orthorhombic NaBF$_{4}$; LAK; cell parameter a 6.663 Å; b 5.972 Å; c lattice constant 6.677 Å [expt.: a = 6.842, b = 6.272, c = 6.795 Å (293 K, synchrotron powder XRD, on the paper's own axes)]
orthorhombic Lu$_{7}$CsS$_{11}$ (No. 64); r2SCAN+D4; E$_{f}$ -2.32 eV atom⁻¹
double perovskite WMgBa$_{2}$O$_{6}$ (No. 225), r²SCAN-relaxed geometry; HSE06; theoretical VBM–CBM gap 4.33 eV
chalcopyrite InAgS$_{2}$ (No. 122); r2SCANh; theoretical VBM–CBM gap 1.47 eV [expt.: band gap = 1.87 eV (tetragonal chalcopyrite)]